Computed values

* In2Ga3P4As [Cm]: DFT (r2SCAN) volume 22.8 A^3/atom
* barium ruthenate (BaRuO3) [P63mc, #186]: DFT (r2SCAN) volume 14.5 A^3/atom; vs measured: BaRuO3 (R-3m): volume = 13.78 Å³/atom (diffraction)
* molybdenum digermanide (MoGe2) [P6222, #180], +0.75% biaxial strain parallel to (0001): DFT (r2SCAN) volume 15.2 A^3/atom; vs measured: unstrained MoGe2 (Pnma): volume = 15.65 Å³/atom (diffraction)
* Hg2CdMgSe4 [P3m1, #156]: PET-OMAD-S (machine-learned potential) volume 28.0 A^3/atom
* PdTa5 [P4/mmm, #123]: EAM (force field) volume 17.9 A^3/atom
* Fe3W2Sb [P63/mmc, #194]: PET-OMat-S (machine-learned potential) volume 13.8 A^3/atom
* NiW3Nb2 [C2, #5], under 8 GPa: hybrid DFT (HSE06) volume 15.4 A^3/atom
* LaFCl2 [P63/mmc, #194], -1.6% biaxial strain parallel to (0001): HSE06+D3 volume 24.0 A^3/atom
* Pb5Au2 [R-3m, #166], under 0.5 GPa: DFT (r2SCAN) volume 28.9 A^3/atom
* Sc8TeSe3 [I4mm, #107]: DFT (PBEsol) volume 22.2 A^3/atom
* HfCa3Sr3O8 [C2/m, #12], uniaxial strain ε = -2% along [001]: DFT (r2SCAN) volume 15.8 A^3/atom
* Ni [Fm-3m], +1.5% uniaxial strain along [111]: OFR2 volume 10.5 A^3/atom; vs measured: unstrained Ni (Fm-3m): volume = 10.94 Å³/atom (293 K, diffraction)
* Ti2CoPd2Si4 [P-3m1], +1.6% uniaxial strain along [11-20]: DFT (PBEsol) volume 15.3 A^3/atom
* Ni5PdFe3Mn [Pmm2, #25]: DFT (r2SCAN) (remark: doubtful: it relaxed to a cell whose proportions differ from the given one's by over 8%) volume 11.8 A^3/atom
* Sn2ZrBaO7 [C2, #5]: SevenNet-0 (machine-learned potential) volume 17.0 A^3/atom
* Ga6NP4As [P3m1, #156], under 7.5 GPa: GFN1-xTB (tight binding) volume 19.4 A^3/atom
* Al2In [P-3m1, #164], -1% biaxial strain parallel to (0001): DFT (PBEsol) volume 19.2 A^3/atom
* A15 V3Sb [Pm-3n, #223]: DFT (r2SCAN) volume 14.8 A^3/atom; vs measured: volume = 14.71 Å³/atom (diffraction)
* Ca2AgAuAs2 [P-6m2]: DFT (r2SCAN) volume 22.4 A^3/atom
* GaIn5NAs5 [Cm, #8], under 6 GPa: PET-OMat-S (machine-learned potential) volume 23.7 A^3/atom
* Ta4WC5 [R3m, #160]: DFT (r2SCAN) volume 13.3 A^3/atom
* Sn2Li2YCa [P-3m1, #164]: DFT (r2SCAN) volume 24.4 A^3/atom
* NiLa2Sb [Pnma, #62], uniaxial strain ε = -2% along [001]: DFT (r2SCAN) volume 27.6 A^3/atom
* Sn4CSi3 [Amm2, #38], +0.5% biaxial strain parallel to (001): PET-MAD-S 1.6 (machine-learned potential) volume 24.4 A^3/atom
* Cu3Ru2 [R-3m, #166]: DFT (r2SCAN) volume 12.6 A^3/atom
* ZrBi2Li2O4Se2 [I4/mmm, #139]: rev-vdW-DF2 volume 15.6 A^3/atom
* Au2AgCsSe2 [C2/c, #15]: SevenNet-l3i5 (machine-learned potential) volume 35.4 A^3/atom
* bcc iron, ferromagnetic alignment: DFT (LDA) volume 10.4 A^3/atom; vs measured: Fe (Im-3m): volume = 11.78 Å³/atom (diffraction)
* Bi2NiMn6 [P-62m, #189]: DFT (PBEsol) (remark: not the ground state) volume 16.2 A^3/atom
* PdSe2 [P21/c], -2% biaxial strain in the (010) plane: optPBE-vdW volume 22.6 A^3/atom; vs measured: unstrained PdSe2 (Pbca): volume = 21.20 Å³/atom (diffraction)
* Pt3Cr [P63/mmc, #194]: MACE-MPA-0 (machine-learned potential) volume 14.9 A^3/atom; vs measured: Pt3Cr (Pm-3m): volume = 14.52 Å³/atom (diffraction)
* Ga6NSb5 [P3m1, #156]: DFT (PBEsol) volume 25.7 A^3/atom